{"compound": "reidite (ZrSiO4)", "space_group": "I41/a", "method": "N12", "volume per atom [Å³ per atom]": 9.6, "experimental value": "volume 9.81 Å³/atom (diffraction)"}
{"compound": "V3Rh2", "space_group": "I4/mmm", "method": "GGA-PBEsol", "volume per atom [Å³ per atom]": 13.2}
{"compound": "LaRuCoB2", "space_group": "I-4m2", "method": "GGA-PBEsol", "volume per atom [Å³ per atom]": 14.2}
{"compound": "Cd₃ZnPt₄Hf₄", "space_group": "P-1", "method": "PET-OMat-S (machine-learned potential)", "volume per atom [Å³ per atom]": 18.6}
{"compound": "Ru4NiAl4Ge", "space_group": "Cm", "method": "HSE", "volume per atom [Å³ per atom]": 12.9}
{"compound": "HfZrO4", "space_group": "P4/nbm", "method": "GGA-PBEsol", "volume per atom [Å³ per atom]": 10.9}
{"compound": "Co₆USc₃Ge₂", "space_group": "P3m1", "method": "HSE", "volume per atom [Å³ per atom]": 13.8}
{"compound": "Al₃PdCa₂SrGe₂", "space_group": "Amm2", "method": "DFT-LDA", "volume per atom [Å³ per atom]": 20.2}
{"compound": "Ir₂K₂Te₃Se", "space_group": "Cm", "method": "GGA-PBEsol", "volume per atom [Å³ per atom]": 26.4}
{"compound": "BiAgPd₃Ni₃", "space_group": "Amm2", "method": "DFT-LDA", "remark": "doubtful", "volume per atom [Å³ per atom]": 14.0}
{"compound": "Bi₂Fr₉Sb", "space_group": "Immm", "method": "r²SCAN", "volume per atom [Å³ per atom]": 54.4}
{"compound": "Pd₁₈W₂Mg₃Li", "space_group": "I4mm", "method": "HSE", "volume per atom [Å³ per atom]": 15.0}
{"compound": "Pd₄TeSe₃I₈", "space_group": "Cm", "method": "rev-vdW-DF2", "volume per atom [Å³ per atom]": 28.9}
{"compound": "SnInI₃", "space_group": "C2/m", "method": "GGA-PBEsol", "volume per atom [Å³ per atom]": 39.0}
{"compound": "Al₃PdRh₂Zr₃", "space_group": "P-62m", "method": "r²SCAN", "volume per atom [Å³ per atom]": 17.3}
{"compound": "AlZr₂N", "space_group": "C2/m", "method": "HSEsol", "volume per atom [Å³ per atom]": 16.0}